DFT results

* InAu2Sb (space group Pm), +1.5% [010] uniaxial strain, lateral dimensions fixed: WC electronic density of states near the Fermi level (within about 0.2 eV) 0.408 states/eV per atom, avg. Fermi velocity vF 8.941 10⁵ m/s
* LaGaSi2 (space group P-3m1): DFT (r2SCAN) electronic density of states near the Fermi level (within about 0.2 eV) 0.385 states/eV per atom
* YTiAl (space group P4/nmm): WC electronic density of states near the Fermi level (within about 0.2 eV) 1.355 states/eV per atom
* Sc2HfIr2 (space group P-3m1), +2.25% axial strain in the [11-20] direction: DFT (r2SCAN) electronic density of states near the Fermi level (within about 0.2 eV) 0.567 states/eV per atom, energy relative to the unstrained structure 4.377 meV/atom, σ (uniaxial, tension positive) 3.104 GPa
* ScAu5 (space group P4/mmm): MS2 electronic density of states near the Fermi level (within about 0.2 eV) 0.360 states/eV per atom
* HfTaC2 (space group Pmmn): TM electronic density of states near the Fermi level (within about 0.2 eV) 0.266 states/eV per atom
* MoAs2 (space group C2/m), pressurized to 10 GPa: vdW-DF2 electronic density of states near the Fermi level (within about 0.2 eV) 0.330 states/eV per atom
* SrNiAlGe2 (space group I4mm): BLYP electronic density of states near the Fermi level (within about 0.2 eV) 0.435 states/eV per atom
* Ta3Au (space group Cmmm): vdW-DF-cx electronic density of states near the Fermi level (within about 0.2 eV) 0.796 states/eV per atom, avg. Fermi velocity vF 4.064 10⁵ m/s
* LaNi2Al3 (space group P6/mmm): DFT-PBEsol electronic density of states near the Fermi level (within about 0.2 eV) 0.662 states/eV per atom, polycrystalline shear modulus in the Voigt-Reuss-Hill approximation 63.25 GPa, Young's modulus (Voigt–Reuss–Hill average) 159.6 GPa, elastic stiffness constant C11 184.4 GPa, elastic stiffness constant C12 62.14 GPa, elastic stiffness constant C13 79.79 GPa
* ZrAuIn (space group P6_3mc): r²SCAN-L electronic density of states near the Fermi level (within about 0.2 eV) 0.306 states/eV per atom
* Nb2InC (space group R-3m), using the Zr2InC cell parameters: TM electronic density of states near the Fermi level (within about 0.2 eV) 0.640 states/eV per atom, avg. Fermi velocity vF 3.656 10⁵ m/s
* Ni6FeSb (space group Cmmm): DFT-PBEsol electronic density of states near the Fermi level (within about 0.2 eV) 0.940 states/eV per atom, spin polarisation in the vicinity of the Fermi level -30.84 %, polycrystalline shear modulus in the Voigt-Reuss-Hill approximation 78.22 GPa, Young's modulus (Voigt–Reuss–Hill average) 208.2 GPa, highest spin moment of any atom 2.850 Bohr magnetons, Poisson's ratio (Hill) 0.331
* Ba4CuZn (space group P4/mmm): vdW-DF-cx electronic density of states near the Fermi level (within about 0.2 eV) 1.098 states/eV per atom
* L21 TaCo2Al, biaxially strained by -2.25% in the (001) plane, cell otherwise fixed: r²SCAN+rVV10 electronic density of states near the Fermi level (within about 0.2 eV) 0.202 states/eV per atom, avg. Fermi velocity vF 4.865 10⁵ m/s, spin polarisation in the vicinity of the Fermi level 100 %, highest spin moment of any atom 1.129 Bohr magnetons, energy relative to the unstrained structure 21.46 meV/atom, half-trace of the in-plane stress tensor (compression negative) -12.45 GPa [expt.: unstrained TaCo2Al (Fm-3m): ordered moment 0.75 μB (for Co)]
* SnAgGe (space group F-43m): SOGGA electronic density of states near the Fermi level (within about 0.2 eV) 0.550 states/eV per atom
* TaO (space group R-3m), using the VO cell parameters: LDA+SOC electronic density of states near the Fermi level (within about 0.2 eV) 0.320 states/eV per atom, avg. Fermi velocity vF 9.995 10⁵ m/s
* CaTiIr2Ge (space group I-4m2): HISS electronic density of states near the Fermi level (within about 0.2 eV) 0.379 states/eV per atom
* Ti3Ru (space group Cmcm): rVV10 electronic density of states near the Fermi level (within about 0.2 eV) 1.069 states/eV per atom, energy per atom referenced to the Immm structure 34.27 meV/atom
* Y2LuAlO (space group P4/mmm): WC electronic density of states near the Fermi level (within about 0.2 eV) 0.605 states/eV per atom
* MnZnSn (space group P4/nmm): DFT (r2SCAN) (remark: not the ground state) electronic density of states near the Fermi level (within about 0.2 eV) 0.479 states/eV per atom, spin polarisation in the vicinity of the Fermi level -36.69 %, highest spin moment of any atom 3.723 Bohr magnetons
* AgAuSn8 (space group C222), biaxially strained by +2% in the (100) plane, cell otherwise fixed: DFT-PBEsol (remark: doubtful) electronic density of states near the Fermi level (within about 0.2 eV) 0.474 states/eV per atom, energy relative to the unstrained structure 7.895 meV/atom
* V2AlC (space group R3m): r²SCAN+rVV10 electronic density of states near the Fermi level (within about 0.2 eV) 0.523 states/eV per atom, avg. Fermi velocity vF 3.366 10⁵ m/s, energy per atom referenced to the P63/mmc structure 16.30 meV/atom
* Ti2NbGe3 (space group P-6m2): DFT (r2SCAN) electronic density of states near the Fermi level (within about 0.2 eV) 0.559 states/eV per atom, intraband plasma frequency ωp (isotropic average) 5.062 eV, Drude plasma frequency for light polarized in the basal plane 5.778 eV, c-axis unscreened plasma energy 3.178 eV, product of resistivity and electron mean free path, averaged over directions 11.65 10⁻¹⁶ Ω m², basal-plane ρλ 9.164 10⁻¹⁶ Ω m²
* ScHf3C2S2 (space group P3m1): DFT-PBEsol electronic density of states near the Fermi level (within about 0.2 eV) 0.334 states/eV per atom, polycrystalline shear modulus in the Voigt-Reuss-Hill approximation 128.4 GPa, Young's modulus (Voigt–Reuss–Hill average) 308.8 GPa, elastic stiffness constant C11 328.9 GPa, elastic stiffness constant C12 86.23 GPa, elastic stiffness constant C13 97.95 GPa
* Ta3Al (space group Cmcm): MS2 electronic density of states near the Fermi level (within about 0.2 eV) 0.503 states/eV per atom
* CaAg4P2 (space group Cmmm), -0.8% biaxial strain parallel to (001): r²SCAN+D3(BJ)-ATM electronic density of states near the Fermi level (within about 0.2 eV) 0.233 states/eV per atom, energy relative to the unstrained structure 0.994 meV/atom, half-trace of the in-plane stress tensor (compression negative) -1.105 GPa
* TiMo3 (space group P4/mmm): DFT-PBEsol electronic density of states near the Fermi level (within about 0.2 eV) 0.783 states/eV per atom, avg. Fermi velocity vF 5.620 10⁵ m/s, polycrystalline shear modulus in the Voigt-Reuss-Hill approximation 82.22 GPa, Young's modulus (Voigt–Reuss–Hill average) 221.2 GPa, elastic stiffness constant C11 335.7 GPa, elastic stiffness constant C12 218.3 GPa
* Ru2CuAl3 (space group Cmmm): DFT (LDA) electronic density of states near the Fermi level (within about 0.2 eV) 0.322 states/eV per atom
* SrGaB2O6 (space group R-3), biaxially strained by +1% in the (0001) plane, cell otherwise fixed: hybrid DFT (HSE06) electronic density of states near the Fermi level (within about 0.2 eV) 0.587 states/eV per atom, energy relative to the unstrained structure 2.241 meV/atom, half-trace of the in-plane stress tensor (compression negative) 2.930 GPa
* AlSc2Hf (space group P4/mmm): DFT (r2SCAN) electronic density of states near the Fermi level (within about 0.2 eV) 0.828 states/eV per atom, avg. Fermi velocity vF 3.291 10⁵ m/s, intraband plasma frequency ωp (isotropic average) 3.772 eV, Drude plasma frequency for light polarized in the basal plane 4.117 eV, c-axis unscreened plasma energy 2.965 eV, product of resistivity and electron mean free path, averaged over directions 13.60 10⁻¹⁶ Ω m²
* BaRu (space group P6_3/mmc): DFT (LDA) electronic density of states near the Fermi level (within about 0.2 eV) 1.386 states/eV per atom, avg. Fermi velocity vF 3.561 10⁵ m/s